| crystal | space group | method | remark | result | measured |
|---|---|---|---|---|---|
| MnPtGe | F4̄3m, No. 216 | r2SCAN | - | maximum on-site magnetic moment 3.87 μB; magnetization 0.82 T; absolute spin polarisation at the Fermi level 12 %; E(lowest non-FM order) − E(FM) 34 meV per magnetic atom | MnPtGe (P-62c): saturation moment per atom 1.1 μB (powder, 1.8 K, SQUID magnetometry) |
| Li3UF6 | C2/m | r2SCAN+U | the magnetic order is undecided | maximum on-site magnetic moment 2.55 μB; magnetization 0.33 T; E(lowest non-FM order) − E(FM) 0.0 meV per magnetic atom | - |
| YbMg2Nb6O11 | P-3m1 | r2SCAN | the magnetic order is undecided | maximum on-site magnetic moment 0.31 μB; magnetization 0.00 T; absolute spin polarisation at the Fermi level 67 %; E(lowest non-FM order) − E(FM) 0.0 meV per magnetic atom | - |
| Mn₄Fe₃Ga₂ | P1̄, No. 2 | r2SCAN | - | maximum on-site magnetic moment 3.53 μB; magnetization 0.00 T; absolute spin polarisation at the Fermi level 0.00 %; E(lowest non-FM order) − E(FM) -6 meV per magnetic atom | - |
| Ba₈Bi₇NiO₂₄ | R3̄, No. 148 | r2SCAN | - | maximum on-site magnetic moment 1.54 μB; magnetization 0.00 T; absolute spin polarisation at the Fermi level 0.00 %; E(lowest non-FM order) − E(FM) -5 meV per magnetic atom | - |
| Mn₃FeNi₆ | Cm, No. 8 | r2SCAN | the magnetic order is undecided | maximum on-site magnetic moment 3.55 μB; magnetization 0.00 T; absolute spin polarisation at the Fermi level 0.00 % | - |
| CuMn₂P₂N₅ | Cmc2₁, No. 36 | r2SCAN+rVV10 | - | maximum on-site magnetic moment 3.78 μB; magnetization 0.00 T; E(lowest non-FM order) − E(FM) -235 meV per magnetic atom | - |
| Nb₅O₈F₇ | C2/m, No. 12 | r2SCAN+rVV10 | the magnetic order is undecided | maximum on-site magnetic moment 0.07 μB; magnetization 0.00 T; absolute spin polarisation at the Fermi level 2 %; E(lowest non-FM order) − E(FM) 1 meV per magnetic atom | - |
| Ca4CrV3O12 | P-1 | r2SCAN+U | - | maximum on-site magnetic moment 2.28 μB; magnetization 0.00 T; E(lowest non-FM order) − E(FM) -20 meV per magnetic atom | - |
| MnCo3 | P4/mmm | r2SCAN | - | maximum on-site magnetic moment 3.36 μB; magnetization 2.29 T; absolute spin polarisation at the Fermi level 34 %; E(lowest non-FM order) − E(FM) 205 meV per magnetic atom | Co0.75Mn0.25 (alloy, Fm-3m): ordered moment 0.6 μB (for Co, average moment), saturation moment per atom 0.5 μB (magnetisation) |
| Al₃Ti₈O₁₆ | P4̄m2, No. 115 | r2SCAN | - | maximum on-site magnetic moment 0.80 μB; magnetization 0.12 T; absolute spin polarisation at the Fermi level 95 %; E(lowest non-FM order) − E(FM) -47 meV per magnetic atom | - |
| Mg2CoH6 | P63mc | r2SCAN | the magnetic order is undecided | maximum on-site magnetic moment 0.13 μB; magnetization 0.03 T; absolute spin polarisation at the Fermi level 20 %; E(lowest non-FM order) − E(FM) 0.0 meV per magnetic atom | - |
| BaMnFeF₇ | P2₁/c, No. 14 | r2SCAN+U | - | maximum on-site magnetic moment 4.20 μB; magnetization 0.00 T; E(lowest non-FM order) − E(FM) -54 meV per magnetic atom | - |
| Pb₂MnTiO₆ | I4mm, No. 107 | r2SCAN+U | - | maximum on-site magnetic moment 2.50 μB; magnetization 0.00 T; E(lowest non-FM order) − E(FM) -13 meV per magnetic atom | - |
| TiTaO₄ | I4₁md, No. 109 | r2SCAN+U | - | maximum on-site magnetic moment 0.68 μB; magnetization 0.00 T; E(lowest non-FM order) − E(FM) -2 meV per magnetic atom | - |
| FeCo₄Ni₂CuB₄ | Pm, No. 6 | r2SCAN | - | maximum on-site magnetic moment 2.52 μB; magnetization 0.00 T; absolute spin polarisation at the Fermi level 0.00 %; E(lowest non-FM order) − E(FM) -16 meV per magnetic atom | - |
| Fe₃CoNi₂ | P3̄m1, No. 164 | r2SCAN | - | maximum on-site magnetic moment 3.09 μB; magnetization 2.14 T; absolute spin polarisation at the Fermi level 76 % | - |
| CoTiSe | R3m | r2SCAN | the magnetic order is undecided | maximum on-site magnetic moment 0.52 μB; magnetization 0.00 T; absolute spin polarisation at the Fermi level 0.00 %; E(lowest non-FM order) − E(FM) -2 meV per magnetic atom | - |
| FeCo₂Si₆ | P3̄m1, No. 164 | r2SCAN | - | maximum on-site magnetic moment 0.66 μB; magnetization 0.00 T; absolute spin polarisation at the Fermi level 0.00 %; E(lowest non-FM order) − E(FM) -5 meV per magnetic atom | - |
| pyrochlore Gd₂Ti₂O₇ | - | r2SCAN+U | - | maximum on-site magnetic moment 6.82 μB; magnetization 0.00 T; E(lowest non-FM order) − E(FM) -3 meV per magnetic atom | ordered moment 6.7 μB (for Gd, give or take 0.1, the largest, on the ordered three quarters of sites, at 0.03 K, by neutron diffraction, on a powder) |
| CoFe₂Te₃ | Imm2, No. 44 | r2SCAN | - | maximum on-site magnetic moment 3.28 μB; magnetization 0.00 T; E(lowest non-FM order) − E(FM) -206 meV per magnetic atom | - |
| LaNb₁₁WO₂₉ | Cm, No. 8 | r2SCAN | the magnetic order is undecided | maximum on-site magnetic moment 0.20 μB; magnetization 0.01 T; absolute spin polarisation at the Fermi level 12 %; E(lowest non-FM order) − E(FM) -3 meV per magnetic atom | - |
| Ni₂Rh₂Pt | I4/mmm, No. 139 | r2SCAN | - | maximum on-site magnetic moment 0.94 μB; magnetization 0.00 T; absolute spin polarisation at the Fermi level 0.00 %; E(lowest non-FM order) − E(FM) -4.5 meV per magnetic atom | - |
| IrVO₄ | I4₁md, No. 109 | r2SCAN+U | - | maximum on-site magnetic moment 0.99 μB; magnetization 0.35 T; absolute spin polarisation at the Fermi level 40 %; E(lowest non-FM order) − E(FM) 15 meV per magnetic atom | - |
| GdAu₃O₆ | I4₁/a, No. 88 | r2SCAN | the magnetic order is undecided | maximum on-site magnetic moment 6.88 μB; magnetization 0.59 T; E(lowest non-FM order) − E(FM) 0.0 meV per magnetic atom | - |
| Ag₂MnTeO₆ | P3̄1c, No. 163 | r2SCAN | - | maximum on-site magnetic moment 2.49 μB; magnetization 0.00 T; E(lowest non-FM order) − E(FM) -2 meV per magnetic atom | - |
| CuO | Pbam, No. 55 | r2SCAN+U | - | maximum on-site magnetic moment 0.64 μB; magnetization 0.00 T; E(lowest non-FM order) − E(FM) -50 meV per magnetic atom | CuO (phase not stated): ordered moment 0.68 μB (for Cu, very low temperature) |
| MnNi₄Ga₃ | R3̄m, No. 166 | r2SCAN | - | maximum on-site magnetic moment 3.70 μB; magnetization 0.56 T; absolute spin polarisation at the Fermi level 25 %; E(lowest non-FM order) − E(FM) 12 meV per magnetic atom | - |
| CrVO₄ | Cmmm, No. 65 | r2SCAN | - | maximum on-site magnetic moment 2.08 μB; magnetization 0.61 T; absolute spin polarisation at the Fermi level 100 %; E(lowest non-FM order) − E(FM) 20 meV per magnetic atom | CrVO4 (Cmcm): ordered moment 2.1 μB (for Cr, 4.2 K) |
| FeTe₂ | Pa3̄, No. 205 | r2SCAN+rVV10 | - | maximum on-site magnetic moment 3.00 μB; magnetization 0.00 T; absolute spin polarisation at the Fermi level 0.00 %; E(lowest non-FM order) − E(FM) -32 meV per magnetic atom | - |
| NiGe(BO₃)₂ | R3̄, No. 148 | r2SCAN+U | the magnetic order is undecided | maximum on-site magnetic moment 1.74 μB; magnetization 0.27 T; E(lowest non-FM order) − E(FM) 0.0 meV per magnetic atom | - |
| LiSc₃O | Pm3̄m, No. 221 | r2SCAN | - | maximum on-site magnetic moment 0.14 μB; magnetization 0.14 T; absolute spin polarisation at the Fermi level 46 %; E(lowest non-FM order) − E(FM) 5 meV per magnetic atom | - |